Calculated properties

crystal & symmetry & system & experimental value & theory & remark & net magnetic moment [μB per atom] \\
\hline
monoclinic TiTa2VS8 & No. 10 & in the HfTa2VS8 lattice & - & vdW-DF2 & - & 0.1 \\
tetragonal CrHfF6 & No. 139 & under 3 GPa & - & r²SCAN & - & 0.5 \\
tetragonal Co4Au & No. 87 & ferromagnetic & - & HISS & - & 1.5 \\
monoclinic PbCuF4 & No. 12 & - & - & GGA-PBEsol & - & 0.2 \\
cubic FeRh2In & No. 225 & - & - & GGA-PBEsol & - & 1.1 \\
LaMn2 & Fd-3m & on the lattice of LaAl2 & - & HSE & - & 2.5 \\
rhombohedral Ni2Cu4Al & No. 160 & - & - & OFR2 & - & 0.1 \\
orthorhombic ScVO3 & No. 62 & - & - & HSE & - & 0.4 \\
hexagonal EuCuAs & No. 189 & - & EuCuAs (hexagonal Ni2In-type, P63/mmc): saturation moment per atom 2.333 μB (single crystal, in a saturating field, 2 K, vibrating sample magnetometry) & BEEF-vdW & - & 2.3 \\
Co6Mn5Fe & C2/m & - & - & HSE & doubtful: it relaxed to a cell whose proportions differ from the given one's by over 8% & 2.9 \\
BaMn2As2 & I4/mmm & - & - & AM05 & - & 0.0 \\
tetragonal holmium polonide & No. 139 & (001) in-plane biaxial strain of +1% & - & GGA-PBEsol & - & 0.0 \\